Calculated properties

## Ga2InN3 in #36
DFT-PBEsol results
a-axis lattice constant: 3.281 angstrom
unit-cell edge length b: 17.19 angstrom
cell length c: 5.367 angstrom

## inverse spinel MgGa2O4 in Imma
DFT-PBEsol results
a-axis lattice constant: 5.826 angstrom
unit-cell edge length b: 5.916 angstrom
cell length c: 8.258 angstrom

## GeSiO4 in I-4, Ga substituting for Ge, 1 in 5
DFT-PBEsol results
a-axis lattice constant: 5.006 angstrom
cell length c: 7.570 angstrom
mean dopant-site bond length (CN = 4): 1.820 angstrom
relative change in volume per atom: 2.261 %

## Ga3Mn6MgAs3 in #187
DFT-PBE results
a-axis lattice constant: 5.123 angstrom
cell length c: 8.291 angstrom
calculated density: 6.942 g/cm³
mean nearest-neighbor separation: 2.562 angstrom
average distance d_avg from Ga to the 6 nearest atoms: 2.553 angstrom

## SnZrS2Se2 in #6, I substituting for Se (I_Se) (next to 2 Sn and 1 Zr), 1-in-8 replacement
PBE+D3(BJ) results
a-axis lattice constant: 6.043 angstrom
unit-cell edge length b: 3.715 angstrom
cell length c: 6.613 angstrom
mean dopant-site bond length (CN = 3): 3.020 angstrom
relative change in volume per atom: 3.752 %

## A15 trivanadium silicide
DFT-r2SCAN results
a-axis lattice constant: 4.682 angstrom
calculated density: 5.853 g/cm³
mean nearest-neighbor separation: 2.410 angstrom
average distance d_avg from V to the 14 nearest atoms: 2.721 angstrom
experimental value: a = 4.732 Å (diffraction), density = 5.7 g/cm³ (298 K)

## MnFe in #221
DFT-PBEsol results
a-axis lattice constant: 2.783 angstrom

## ilmenite-type lithium niobate
DFT-PBEsol results
a-axis lattice constant: 5.193 angstrom
cell length c: 14.16 angstrom
calculated density: 4.456 g/cm³
mean nearest-neighbor separation: 1.936 angstrom
average distance d_avg from Li to the 6 nearest atoms: 2.185 angstrom
experimental value: a = 5.212, c = 14.356 Å (powder, Powder X-ray Rietveld refinement); LiNbO3 (R3c): density = 4.64 g/cm³ (298 K)

## Ca2ZnN2 in I4/mmm
DFT-PBE results
a-axis lattice constant: 3.595 angstrom
cell length c: 12.59 angstrom
calculated density: 3.543 g/cm³
mean nearest-neighbor separation: 2.062 angstrom
average distance d_avg from Ca to the 5 nearest atoms: 2.521 angstrom
experimental value: a = 3.583, c = 12.658 Å

## ZrHfS3Se in #6
PBE+D3(BJ) results
a-axis lattice constant: 5.844 angstrom
unit-cell edge length b: 3.647 angstrom
cell length c: 6.304 angstrom

## SnSiS2Se2 in #5
DFT-PBEsol results
a-axis lattice constant: 8.147 angstrom
unit-cell edge length b: 9.465 angstrom
cell length c: 5.687 angstrom
calculated density: 3.868 g/cm³
mean nearest-neighbor separation: 2.233 angstrom
average distance d_avg from Si to the 4 nearest atoms: 2.206 angstrom

## ZnTiO3 (zinc metatitanate) in #2, In substituting for Zn (In_Zn), 1-in-6 replacement
DFT-PBEsol results
a-axis lattice constant: 3.182 angstrom
unit-cell edge length b: 5.893 angstrom
cell length c: 6.630 angstrom
mean dopant-site bond length (CN = 6): 2.169 angstrom
relative change in volume per atom: 2.212 %

## Co2LiNaO4 in #12
DFT-PBE results
a-axis lattice constant: 10.05 angstrom
unit-cell edge length b: 2.890 angstrom
cell length c: 5.019 angstrom
calculated density: 4.891 g/cm³
mean nearest-neighbor separation: 1.999 angstrom
β angle of the conventional unit cell: 99.40 °

## LiZnP (lithium zinc phosphide) in #216
DFT-PBEsol results
a-axis lattice constant: 5.686 angstrom
experimental value: a = 5.77 Å (C1 type)

## K2As2SnS6 in P-3
DFT-PBEsol results
a-axis lattice constant: 6.667 angstrom
cell length c: 7.228 angstrom
experimental value: a = 6.717, c = 7.204 Å (single crystal, single-crystal X-ray diffraction)

## Co2Ir in #71, at a (010) biaxial strain of +4.5%
DFT-PBE results
a-axis lattice constant: 2.745 angstrom
unit-cell edge length b: 3.423 angstrom
cell length c: 7.997 angstrom

## nickel orthosilicate spinel, In substituting for Ni (In_Ni), 1-in-8 replacement
DFT-PBE results
a-axis lattice constant: 8.224 angstrom
mean dopant-site bond length (CN = 6): 2.166 angstrom
relative change in volume per atom: 3.769 %

## ordered Sn0.25Si0.75 in #156
DFT-PBEsol results
a-axis lattice constant: 4.013 angstrom
cell length c: 6.663 angstrom
calculated density: 3.626 g/cm³
mean nearest-neighbor separation: 2.415 angstrom
average distance d_avg from Sn to the 4 nearest atoms: 2.542 angstrom

## Ni2CoS4 in #141, Bi substituting for Co (Bi_Co), 1-in-4 replacement
DFT-PBE results
a-axis lattice constant: 6.790 angstrom
cell length c: 9.752 angstrom
mean dopant-site bond length (CN = 4): 2.595 angstrom
relative change in volume per atom: 8.677 %

## BaAl4 in Immm, Rb substituting for Ba, under -3% of biaxial strain in the (100) plane, 20% Rb
DFT-PBE results
a-axis lattice constant: 4.443 angstrom
unit-cell edge length b: 4.663 angstrom
cell length c: 10.99 angstrom
mean dopant-site bond length (CN = 16): 3.521 angstrom
relative change in volume per atom: -0.162 %

## In3GaTeSe3 in P3m1, Ge substituting for Ga (site 2 of 2), 16.7% Ge
PBE+D3(BJ) results
a-axis lattice constant: 4.052 angstrom
cell length c: 33.45 angstrom
mean dopant-site bond length (CN = 4): 2.693 angstrom
relative change in volume per atom: 0.374 %

## Re7B3 in #186, S substituting for B (S_B), with 16.7% sulfur
DFT-r2SCAN results
a-axis lattice constant: 7.558 angstrom
cell length c: 4.950 angstrom
mean dopant-site bond length (CN = 6): 2.304 angstrom
relative change in volume per atom: 2.598 %

## NiB in Cmcm, Co substituting for Ni, 1 in 12
DFT-PBEsol results
a-axis lattice constant: 2.890 angstrom
unit-cell edge length b: 7.288 angstrom
cell length c: 2.967 angstrom
mean dopant-site bond length (CN = 7): 2.108 angstrom
relative change in volume per atom: -0.315 %

## stishovite (silica), F substituting for O (F_O), (001)-oriented, in-plane biaxial strain of +1%, 1 of 16 sites doped
DFT-PBE results
a-axis lattice constant: 4.276 angstrom
cell length c: 2.744 angstrom
mean dopant-site bond length (CN = 3): 1.969 angstrom
relative change in volume per atom: 2.451 %